Calculated properties

Task: estimate the optB86b-vdW result for 1T-ZrS$_{2}$ (P$\bar{3}$m1, trigonal) (remark: without LO-TO splitting).
Answer: ω$_{max}$(Γ) 321 cm-1
As measured, it has a highest zone-centre phonon of 335 cm⁻¹ (Raman at room temperature).

Q: What does vdW-DF-cx give for Ba₂CuO₆Te (No. 12) (remark: without LO-TO splitting)?
A: The ω$_{max}$(Γ) is 654 cm-1.

Task: estimate the MS2 result for cryolite-type K$_{3}$YF$_{6}$ (P2$_{1}$/c, monoclinic) (remark: without LO-TO splitting).
Answer: ω$_{max}$(Γ) 459 cm-1

Q: What does rev-vdW-DF2 give for scheelite SrWO4 (I41/a) (remark: without LO-TO splitting)?
A: The ω$_{max}$(Γ) is 908 cm-1.
As measured, SrWO4 (I41/a) has a highest zone-centre phonon of 921 cm⁻¹ (room-temperature Raman scattering).

Task: estimate the PBE0 result for BiCu3S3 (P212121) (remark: without LO-TO splitting).
Answer: ω$_{max}$(Γ) 342 cm-1
Experimentally, BiCu3S3 (P212121) has a highest zone-centre phonon of 331 cm⁻¹ (film, Raman).

Task: estimate the r2SCAN+D3 result for zircon-type ScPO4 (I41/amd) (remark: without LO-TO splitting).
Answer: ω$_{max}$(Γ) 1089 cm-1

Task: estimate the vdW-DF-cx result for ZnO (remark: without LO-TO splitting).
Answer: ω$_{max}$(Γ) 529 cm-1
When it is measured, the highest zone-centre phonon is 551.7 cm⁻¹ (single crystal, 10 K, inelastic neutron scattering).

Q: What does r2SCAN give for InSb (remark: without LO-TO splitting)?
A: The ω$_{max}$(Γ) is 174 cm-1.
Measurements on it find a highest zone-centre phonon of 179.6 cm⁻¹ (zincblende, 300 K, polarized micro-Raman).